C4H7LiO2 (P21/c): theory against experiment

Volume: lab: 9.52 Å³/atom (298 K, diffraction) | calculated: r2SCAN+rVV10 8.68 Å³/atom